## Li3PSe3S (Cm)
PBEsol0 results
theoretical Eg: 3.8 eV

## PbIn2CdO6 (R3)
DFT-LDA results
ΔHf: -1.5 eV per atom

## Hg5Se2Te3 (R3m), at the lattice parameters of Cd5Se2Te3
DFT (PBEsol) results
remark: without LO-TO splitting
highest optical phonon frequency at Γ: 168 cm^-1

## CdLa2SiO6 (R-3)
AM05 results
ΔHf: -2.8 eV per atom

## Sr2NF (strontium nitride fluoride) (Fd-3m)
PET-MAD-S 1.6 (machine-learned potential) results
bulk elastic modulus: 60 GPa

## Cu2AgMg (P4/mmm), at the lattice parameters of MgRhCu2
DFT-LDA results
electronic density of states near the Fermi level (within about 0.2 eV): 0.278 states/eV per atom
average band velocity magnitude at EF: 10.31 10⁵ m/s

## FeTaO4 (F222)
r²SCAN+rVV10 results
ΔHf: -2.5 eV per atom

## Ni3Zn3Si (R-3m), on the lattice of Ni3Zn3Ga
r²SCAN+rVV10 results
remark: doubtful
electronic density of states near the Fermi level (within about 0.2 eV): 0.473 states/eV per atom

## hexagonal hafnium diboride
WC results
ΔHf: -1.1 eV per atom
expt.: formation enthalpy -1.104 eV/atom (298 K, vapour pressure)

## GaRhLa (Amm2)
r2SCAN meta-GGA results
electronic density of states near the Fermi level (within about 0.4 eV): 0.661 states/eV per atom
direction-averaged ωp: 4.582 eV
orientation-averaged ρλ product: 12.48 10⁻¹⁶ Ω m²

## cubic cadmium selenide (F-43m), +1.5% isotropic strain within the (111) plane
r2SCAN meta-GGA results
theoretical Eg: 0.9 eV
expt.: unstrained CdSe (sphalerite, F-43m): band gap 1.7 eV (300 K, direct)

## antiperovskite SnY3C
r2SCAN meta-GGA results
volume: 23 A^3/atom

## Heusler GaIr2Mn
DFT-LDA results
net magnetic moment μ: 1.0 Bohr magnetons per atom

## LaHfBiO6 (P312)
SevenNet-l3i5 (machine-learned potential) results
elastic stiffness constant C44: 48.40 GPa
VRH Poisson's ratio: 0.328
longitudinal wave velocity of the polycrystalline aggregate: 4.853 km s⁻¹
speed of sound (shear waves, polycrystal): 2.455 km s⁻¹
θD from the mean sound velocity: 328.7 K

## B11 CuTi, +3% isotropic strain within the (110) plane
r2SCAN meta-GGA results
electronic density of states near the Fermi level (within about 0.2 eV): 0.589 states/eV per atom
average band velocity magnitude at EF: 3.932 10⁵ m/s
total energy per atom referenced to zero strain: 19.80 meV atom⁻¹
average in-plane stress (tensile positive): 7.127 GPa

## SnZn2AuBa (I4mm)
SG4 results
volume: 23 A^3/atom

## RhScLiAs (F-43m), at the lattice parameters of LiScRhSb
r²SCAN50 results
theoretical direct gap Eg,dir: 2.038 eV

## Sr3Al2O6 (tristrontium aluminate) (I4/mmm), (001) biaxial strain, ε∥ = +1.6%, ε⊥ = 0
mBJ results
theoretical direct gap Eg,dir: 4.447 eV
expt.: unstrained Sr3Al2O6 (Pa-3): band gap 6.3 eV

## WMoO4 (P4/mmm)
optB88-vdW results
remark: doubtful: the cell and its end members may not have kept one structure
MoO2–WO2 mixing energy (Fm-3m endmembers as reference): 41.20 meV atom⁻¹

## RuIr (R-3m)
PBEsol+DMFT results
theoretical Eg: 0.0 eV

## Ga2Zn2CaBa (P-3m1)
r2SCAN meta-GGA results
product of resistivity and electron mean free path along the c direction: 26.36 10⁻¹⁶ Ω m²

## CuNaFrPo2 (I-4m2)
PET-MAD-S 1.6 (machine-learned potential) results
remark: doubtful: it relaxed to a cell whose proportions differ from the given one's by over 8%
bulk elastic modulus: 23 GPa

## Cs3FrI4 (Cmmm), at the lattice parameters of FrCs3Br4
HSE06 hybrid DFT results
remark: without LO-TO splitting
highest optical phonon frequency at Γ: 91 cm^-1

## Cu2LiKBr4 (I222)
DFT-LDA results
CBM effective mass: 0.51 m₀

## rutile-type ZrO2 (P42/mnm), +3% biaxial strain in the (001) plane, other dimensions held
HSE06+BSE results
binding energy of the first direct exciton: 0.433 eV
n_BSE(589 nm): 2.275
expt.: unstrained ZrO2 (phase not stated): refractive index 2.19 (average index)

## GaCu2BS4 (I-4)
PBEsol+D3(BJ) results
theoretical direct gap Eg,dir: 1.912 eV

## MnTi2B2 (Cmmm)
r2SCAN meta-GGA results
electronic density of states near the Fermi level (within about 0.2 eV): 0.398 states/eV per atom

## VCsSSe2 (P-1)
vdW-DF2 results
remark: doubtful: the gap is so narrow that the bands may be crossed or inverted
theoretical Eg: 0.1 eV

## wurtzite boron arsenide, external pressure of 8 GPa
PET-OMAD-S+D3(BJ) (machine-learned potential) results
volume: 13 A^3/atom
expt.: BAs (F-43m) at ambient pressure: volume 13.63 Å³/atom (diffraction)

## TaNbNi6 (Cmmm)
DFT (PBEsol) results
electronic density of states near the Fermi level (within about 0.4 eV): 0.476 states/eV per atom
Hill shear modulus: 102.6 GPa
Hill-averaged Young's modulus: 269.3 GPa
highest Γ-point phonon frequency of the simulation cell: 266.7 cm^-1
TaNi3–NbNi3 mixing energy (I4/mmm endmembers as reference): 0.171 meV atom⁻¹
VRH Poisson's ratio: 0.313

## GaPtTa (F-43m), uniaxially strained by -2% along [110]
DFT (PBEsol) results
volume: 18 A^3/atom

## MgCa3Se4 (Pm-3m)
DFT (PBEsol) results
remark: doubtful
mean clamped-ion dielectric constant: 6.335
polarization-averaged long-wavelength refractive index: 2.517